First-principles data

crystal; symmetry; theory; cell volume per atom [Å^3/atom]; experiment
Ba2IrPdIn4; Amm2, no. 38; PET-MAD-S 1.6 (machine-learned potential); 26.6; -
AlBr3; C2/m; r2SCAN+D3(BJ); 26.9; AlBr3 (P21/c): volume 33.86 Å³/atom (diffraction)
NbTeSe; Cm, no. 8; r2SCAN+D3(BJ); 24.8; -
BaSrNiSbO6; F-43m, no. 216; PET-OMAD-S (machine-learned potential); 12.4; -
TiV3S8; Immm, no. 71; r2SCAN; 17.9; -
Gd3YSc4O12; Pm; PBEsol; 12.2; -
Sr2AgAuBi2; P-4m2; BLYP; 33.5; -
Ba2In3Bi2; C2/m, no. 12; PBEsol; 32.8; -
Zr8CuNiGa2; P422; HSE12s; 19.7; -
Ti12ZnSn3; Im-3m, no. 229; PBEsol; 16.8; -
RuSb; Pnma, no. 62; PBEsol; 18.1; volume 18.15 Å³/atom (diffraction)
Ni6InPdSn3Sb; Pmm2, no. 25; LDA; 15.9; -
MgAs2P2; P21/c, no. 14; PBEsol; 21.2; -
RhNi2Al4; C2/m, no. 12; PBEsol; 13.4; -
Hf4GaGeC2; P-6m2, no. 187; PBEsol; 15.7; -
Rb2CdCl2Br2; I4/mmm, no. 139; r2SCAN+D4; 32.9; -